vdW-DF3-opt2 predicts that Nb2WMo3 in Cmmm has a density of states within about 0.4 eV of the Fermi energy of 0.560 states/eV per atom.

HSE gives the (010) facet of CMn2ScSi2Y in Cm, monoclinic (9.2 Å film) (remark: doubtful: it includes the strain energy of another functional's geometry) a γ_surf of 1.62 J m-2.

r²SCAN predicts that Na substituting for Ti (6-fold site) in TiO in P-62m (1 in 18) (remark: doubtful) has a substitutional energy of 1.81 eV.

r²SCAN gives a Zn substitutional on Al in johachidolite (AlB3CaO7) (1 in 4) a substitutional energy of 6.11 eV.

PET-OMat-S (machine-learned potential) gives CoPt2Ni2Si4 in P3m1 a formation energy from the elements of -0.32 eV/atom.

r²SCAN predicts that Ta substituting for Ir in NbIr in P4/mmm (1 in 16) (remark: doubtful) has a substitutional energy of 1.34 eV.

HSE predicts that a neutral vacancy on the Se sublattice in NiO10Se2V2 in P-1, triclinic (30-atom cell, from the pure elements) (remark: doubtful: it includes the strain energy of another functional's geometry) has a formation energy E_f of 5.62 eV.

GGA-PBEsol predicts that ordered In0.2Ga0.2Al0.6Sb in R3m, rhombohedral has an atomic volume of 30.1 Å3/atom.

r²SCAN gives the (010) facet of ordered InAs0.5Sb0.5 in C2/m, monoclinic (10.1 Å film) a calculated electronic band gap of 0.00 eV. As measured, InAs0.5Sb0.5 (alloy, zinc blende, F-43m) has a band gap of 0.11 eV (film, 5 K, magneto-infrared transmission).

GGA-PBEsol predicts that Ba substituting for La in LaSbO4 in C2/c (1 in 8) has a calculated max. energy gap near EF of 2.330 eV and a calculated occupied-unoccupied gap of 0.000 eV.

MS1 predicts that a sheet of Se10Sn3Ti2 in C2/m, monoclinic (1 layer) has a calculated electronic band gap of 0.00 eV.

r²SCAN+SOC gives Ge2Hf3 in P4/mbm, tetragonal a density of states within about 0.2 eV of the Fermi energy of 0.609 states/eV per atom.

BEEF-vdW predicts that the (10-10) facet of Bi2PdSn3Sr3 in P-62m, hexagonal (14.1 Å film) has a density of states within about 0.2 eV of the Fermi energy of 0.329 states/eV per atom.

N12-SX predicts that CaF2 in P-62m has a calculated max. energy gap near EF of 9.518 eV and a calculated occupied-unoccupied gap of 9.518 eV. In the lab, CaF2 (fluorite, Fm-3m) shows a band gap of 12.2 eV (low temperature).

r²SCAN predicts that a (100) film of BPt (about 8 Å thick, with Co for the outermost Pt) has a net magnetization of 0.36 μB/atom.

HSE predicts that a Se substitutional on O in infinite-layer CaCuO2 (1 in 16) (remark: doubtful: it includes the strain energy of another functional's geometry) has a substitutional energy of 4.01 eV.

DFT-LDA predicts that the (101) facet of LaP2Ru2 in I4/mmm, tetragonal (11.3 Å film) (remark: doubtful: it includes the strain energy of another functional's geometry) has a γ_surf of 1.87 J m-2.

HISS+SOC gives Bi2HgSn in Fm-3m, cubic (remark: doubtful) a density of states within about 0.2 eV of the Fermi energy of 0.578 states/eV per atom and an average vF of 7.449 10⁵ m/s.

SevenNet-0 (machine-learned potential) gives Fe3Ga2Ge3Si in Cmcm, orthorhombic a formation energy from the elements of -0.18 eV/atom.

r²SCAN gives a neutral vacancy on the Li sublattice in ordered Cs0.6Li0.4Br in Imm2, orthorhombic (30-atom cell) a total magnetization of the cell of 1 Bohr magnetons and a maximum spin magnetic moment on a single atom of 0.383 Bohr magnetons.

DFT-LDA predicts that Al3Ga4N7 in R3m, rhombohedral has a calculated max. energy gap near EF of 2.429 eV and a calculated occupied-unoccupied gap of 2.429 eV.

GGA-PBEsol predicts that As2GeSc4Se in P2/m, monoclinic has a density of states within about 0.4 eV of the Fermi energy of 0.237 states/eV per atom, a G_VRH of 50.82 GPa, a Young's modulus E in the Hill approximation of 128.0 GPa and a Poisson's ratio from the Hill-averaged bulk and shear moduli of 0.260.

PET-MAD-S 1.6 (machine-learned potential) gives Ca2Cu2Ga in C2/c, monoclinic a G_VRH of 24.00 GPa, a Young's modulus E in the Hill approximation of 62.56 GPa, a Poisson's ratio from the Hill-averaged bulk and shear moduli of 0.303, a longitudinal wave velocity of the polycrystalline aggregate of 4.351 km s⁻¹, a polycrystalline transverse sound velocity of 2.312 km s⁻¹ and a ΘD (elastic) of 281.1 K.

r²SCAN+SOC predicts that V substituting for Sc in Sc2C in P-3m1 (1 in 18) has a density of states within about 0.4 eV of the Fermi energy of 0.820 states/eV per atom.

r²SCAN gives a neutral O vacancy (site 4 of 4) in HfGe3O8 in P2/m (48-atom cell, from the pure elements) a formation energy E_f of 5.81 eV.

optB88-vdW gives an Ir substitutional on Al in AlCTi2 MAX phase in P6_3/mmc, hexagonal (1 in 8) (remark: doubtful: it includes the strain energy of another functional's geometry) a substitutional energy of 0.46 eV.

B1WC predicts that Ba2GeSe4 in P2_1/m, monoclinic has a calculated max. energy gap near EF of 2.459 eV and a calculated occupied-unoccupied gap of 2.459 eV.

r²SCAN+SOC predicts that Ag2Al7CaSr2 in C2/m, monoclinic has a density of states within about 0.4 eV of the Fermi energy of 0.380 states/eV per atom.

optB88-vdW predicts that the (11-20) facet of Mg4PtSi2 in R-3m, rhombohedral (6.6 Å film) has an electron work function of 3.74 eV.

HSE gives the (101) facet of GaTi3Zn2 in P4/mmm, tetragonal (8.1 Å film) a density of states within about 0.2 eV of the Fermi energy of 0.773 states/eV per atom.

SevenNet-l3i5 (machine-learned potential) gives a neutral vacancy on the O sublattice in O6Rh2Sr in P-31m, trigonal (27-atom cell, from the pure elements) a formation energy E_f of 1.25 eV.

r²SCAN+rVV10 predicts that the (110) surface of CaV3O8 in C2/m (4.7 Å film) has an electron affinity χ of 5.52 eV.